Calculated properties

Crystal  Space group  System  Theory  Remark  Result  expt.
monoclinic PtNiGe₂  P2₁/m  +0.75% equibiaxial strain in (001)  DFT (PBEsol)  -  unit-cell edge length a 5.495 Å; unit cell dimension b 3.623 Å; lattice parameter c 5.943 Å; ρ_calc 11.20 g/cm3; mean NN distance 2.395 Å; smallest first-neighbour distance of platinum 2.495 Å  -
rhombohedral Zr₂Nb₃N₅  R3̄m  under 4.5 GPa pressure  DFT (r2SCAN)  -  unit-cell edge length a 3.161 Å; lattice parameter c 38.38 Å; ρ_calc 7.968 g/cm3; mean NN distance 2.219 Å; smallest first-neighbour distance of nitrogen 2.196 Å; longest N bond length in the first coordination shell 2.265 Å  -
β-bismuth(I) iodide  C2/m  uniaxial [100] strain of +2%  PBE+D3(BJ)  -  unit-cell edge length a 14.76 Å; unit cell dimension b 4.352 Å; lattice parameter c 10.55 Å; ρ_calc 6.986 g/cm3; mean NN distance 3.089 Å; smallest first-neighbour distance of bismuth 3.037 Å  BiI (beta, monoclinic base-centred, C2/m): a = 14.353, b = 4.423, c = 10.476 Å (single crystal, 296 K, single-crystal X-ray diffraction, on the paper's own axes)
rhombohedral cobalt diiodide  R3̄m  under 3 GPa pressure  rev-vdW-DF2  -  unit-cell edge length a 3.776 Å; lattice parameter c 17.92 Å; ρ_calc 7.039 g/cm3; mean NN distance 2.617 Å; mean distance d_avg of the 6 nearest atoms from the Co site 2.617 Å  CoI2 (β) at ambient pressure: density 5.45 g/cm³ (298 K)
NaLiClI  R3m  at 1 GPa  DFT (PBE)  -  unit-cell edge length a 4.097 Å; lattice parameter c 20.14 Å; ρ_calc 3.271 g/cm3; mean NN distance 2.810 Å; smallest first-neighbour distance of chlorine 2.767 Å; longest Cl bond length in the first coordination shell 2.815 Å  -
rhombohedral In₃AlAs₄  R3m  -0.8% equibiaxial strain in (0001)  DFT (PBEsol)  -  unit-cell edge length a 4.200 Å; lattice parameter c 41.69 Å; ρ_calc 5.249 g/cm3; mean NN distance 2.556 Å; smallest first-neighbour distance of indium 2.601 Å; longest In bond length in the first coordination shell 2.644 Å  -
trigonal AgInAsCl  P3m1  +1% equibiaxial strain in (0001)  DFT (r2SCAN)  -  unit-cell edge length a 4.329 Å; lattice parameter c 7.002 Å; ρ_calc 4.867 g/cm3; mean NN distance 2.561 Å; smallest first-neighbour distance of silver 2.515 Å; longest Ag bond length in the first coordination shell 2.753 Å  -
orthorhombic PdAg₂ZnAl₄  Amm2  -0.8% equibiaxial strain in (010)  DFT (PBEsol)  -  unit-cell edge length a 8.142 Å; unit cell dimension b 3.010 Å; lattice parameter c 10.24 Å; ρ_calc 6.560 g/cm3; mean NN distance 2.621 Å; smallest first-neighbour distance of silver 2.773 Å  -
HfVS4  P-3m1  +2% biaxial strain in the (0001) plane  PBE+D3(BJ)  -  unit-cell edge length a 3.502 Å; lattice parameter c 22.03 Å; ρ_calc 5.079 g/cm3; mean NN distance 2.463 Å; smallest first-neighbour distance of sulfur 2.408 Å; longest S bond length in the first coordination shell 2.516 Å  -
rhombohedral CdZnSn₂O₆  R3  +0.5% equibiaxial strain in (0001)  DFT (PBEsol)  -  unit-cell edge length a 5.442 Å; lattice parameter c 14.34 Å; ρ_calc 6.923 g/cm3; mean NN distance 2.070 Å; smallest first-neighbour distance of oxygen 2.048 Å; longest O bond length in the first coordination shell 2.300 Å  -
nisbite (nickel diantimonide)  -  -1.6% equibiaxial strain in (010)  DFT (r2SCAN)  -  unit-cell edge length a 5.127 Å; unit cell dimension b 6.362 Å; lattice parameter c 3.795 Å; ρ_calc 8.107 g/cm3; mean NN distance 2.535 Å; smallest first-neighbour distance of antimony 2.535 Å  NiSb2 (Pnnm): a = 5.184, b = 6.318, c = 3.481 Å (diffraction, on the paper's own axes); unstrained NiSb2 (nisbite, Pnnm): density 8 g/cm³ (calculated from X-ray cell)
rhombohedral Ge₃Si  R3̄m  +1% equibiaxial strain in (0001)  DFT (PBEsol)  -  unit-cell edge length a 4.005 Å; lattice parameter c 38.67 Å; ρ_calc 4.562 g/cm3; mean NN distance 2.429 Å; smallest first-neighbour distance of germanium 2.406 Å; longest Ge bond length in the first coordination shell 2.454 Å  -
orthorhombic Hg₂ZnTe₃  Imm2  uniaxial [100] strain of -2.25%  DFT (PBE)  -  unit-cell edge length a 4.482 Å; unit cell dimension b 13.75 Å; lattice parameter c 6.600 Å; ρ_calc 6.933 g/cm3; mean NN distance 2.742 Å; smallest first-neighbour distance of tellurium 2.677 Å  -
K2Na3Ag3Se4  Cm  -2% biaxial strain in the (001) plane  DFT (PBE)  -  unit-cell edge length a 17.28 Å; unit cell dimension b 4.546 Å; lattice parameter c 9.902 Å; ρ_calc 3.854 g/cm3; mean NN distance 2.757 Å; smallest first-neighbour distance of selenium 2.489 Å  -
orthorhombic Ta₃NbO₁₀  Amm2  -  DFT (PBEsol)  -  unit-cell edge length a 7.143 Å; unit cell dimension b 7.135 Å; lattice parameter c 9.469 Å; ρ_calc 5.477 g/cm3; mean NN distance 1.866 Å; smallest first-neighbour distance of niobium 1.855 Å  -
hexagonal InAlO₃  P6₃/mmc  +0.5% equibiaxial strain in (0001)  DFT (PBEsol)  -  unit-cell edge length a 3.272 Å; lattice parameter c 11.85 Å; ρ_calc 5.735 g/cm3; mean NN distance 1.941 Å; smallest first-neighbour distance of indium 2.178 Å; longest In bond length in the first coordination shell 2.178 Å  -
hexagonal In₃V₃N₈  P6̄  -1.6% equibiaxial strain in (0001)  DFT (PBE)  -  unit-cell edge length a 8.525 Å; lattice parameter c 3.321 Å; ρ_calc 4.840 g/cm3; mean NN distance 1.853 Å; smallest first-neighbour distance of vanadium 1.727 Å; longest V bond length in the first coordination shell 1.872 Å  -
trigonal Ga₄TeSe₂S  P3m1  -  PBE+D3(BJ)  -  unit-cell edge length a 3.813 Å; lattice parameter c 15.90 Å; ρ_calc 4.949 g/cm3; mean NN distance 2.467 Å; smallest first-neighbour distance of sulfur 2.412 Å; longest S bond length in the first coordination shell 2.412 Å  -
cubic CoTiF₆  Fm3̄m  -  DFT (PBEsol)  not the ground state  unit-cell edge length a 7.713 Å; ρ_calc 3.196 g/cm3; mean NN distance 1.887 Å  -
tetragonal hafnium germanate  P4̄m2  -  DFT (PBE)  -  unit-cell edge length a 3.451 Å; lattice parameter c 5.478 Å; ρ_calc 8.021 g/cm3; mean NN distance 1.951 Å  -
trigonal AgSbSeTe  P3m1  -1% equibiaxial strain in (0001)  DFT (PBE)  -  unit-cell edge length a 4.193 Å; lattice parameter c 6.993 Å; ρ_calc 6.802 g/cm3; mean NN distance 2.943 Å; smallest first-neighbour distance of selenium 2.912 Å; longest Se bond length in the first coordination shell 2.949 Å  -
BaSrHf2O6  Imm2  at 20 GPa  DFT (r2SCAN)  -  unit-cell edge length a 5.652 Å; unit cell dimension b 7.950 Å; lattice parameter c 5.708 Å; ρ_calc 8.778 g/cm3; mean NN distance 2.118 Å; longest Ba bond length in the first coordination shell 3.152 Å  -
rhombohedral Al₂PAs  R3m  -  DFT (PBEsol)  -  unit-cell edge length a 3.942 Å; lattice parameter c 19.32 Å; ρ_calc 3.064 g/cm3; mean NN distance 2.393 Å; smallest first-neighbour distance of aluminum 2.371 Å; longest Al bond length in the first coordination shell 2.456 Å  -
tetragonal SrCuHfO₄  I4mm  -  DFT (PBEsol)  -  unit-cell edge length a 3.756 Å; lattice parameter c 12.05 Å; ρ_calc 7.691 g/cm3; mean NN distance 2.046 Å; smallest first-neighbour distance of oxygen 1.878 Å; longest O bond length in the first coordination shell 2.089 Å  -
tetragonal InNaO  P4/mmm  -1.2% equibiaxial strain in (001)  DFT (PBEsol)  -  unit-cell edge length a 3.307 Å; lattice parameter c 4.442 Å; ρ_calc 5.257 g/cm3; mean NN distance 2.260 Å; smallest first-neighbour distance of oxygen 2.221 Å; longest O bond length in the first coordination shell 2.338 Å  -
monoclinic sodium ferrite  C2/m  +0.8% equibiaxial strain in (100)  DFT (PBE)  -  unit-cell edge length a 5.354 Å; unit cell dimension b 3.049 Å; lattice parameter c 5.712 Å; ρ_calc 4.174 g/cm3; mean NN distance 2.144 Å; smallest first-neighbour distance of sodium 2.394 Å  unstrained NaFeO2 (phase not stated): density 4.05 g/cm³
orthorhombic PtIrSi₂  Pmn2₁  +1% equibiaxial strain in (001)  DFT (PBEsol)  -  unit-cell edge length a 3.578 Å; unit cell dimension b 5.482 Å; lattice parameter c 5.978 Å; ρ_calc 12.56 g/cm3; mean NN distance 2.408 Å; smallest first-neighbour distance of platinum 2.407 Å  -
NbMoS3Se  P3m1  +1.2% biaxial strain in the (0001) plane  PBE+D3(BJ)  -  unit-cell edge length a 3.290 Å; lattice parameter c 12.12 Å; ρ_calc 5.323 g/cm3; mean NN distance 2.462 Å; smallest first-neighbour distance of niobium 2.447 Å; longest Nb bond length in the first coordination shell 2.585 Å  -
SiGe  Pmma  +2% biaxial strain in the (010) plane  DFT (PBEsol)  -  unit-cell edge length a 4.005 Å; unit cell dimension b 3.897 Å; lattice parameter c 5.664 Å; ρ_calc 3.783 g/cm3; mean NN distance 2.413 Å; smallest first-neighbour distance of silicon 2.406 Å  -
rhombohedral TiBiFe₂O₆  R3  uniaxial [0001] strain of -2.25%  DFT (PBEsol)  not the ground state  unit-cell edge length a 5.328 Å; lattice parameter c 13.87 Å; ρ_calc 6.787 g/cm3; mean NN distance 1.981 Å; smallest first-neighbour distance of iron 1.948 Å; longest Fe bond length in the first coordination shell 2.159 Å  -
monoclinic InGaO₃  Cm  uniaxial [010] strain of -2%  DFT (PBEsol)  -  unit-cell edge length a 12.28 Å; unit cell dimension b 3.113 Å; lattice parameter c 6.447 Å; ρ_calc 6.521 g/cm3; mean NN distance 1.948 Å; smallest first-neighbour distance of gallium 1.860 Å  -
TiReS2Se2  P-6m2  at 6 GPa  PBE+D3(BJ)  -  unit-cell edge length a 3.247 Å; lattice parameter c 11.42 Å; ρ_calc 7.267 g/cm3; mean NN distance 2.441 Å; mean distance d_avg of the 6 nearest atoms from the Ti site 2.497 Å  -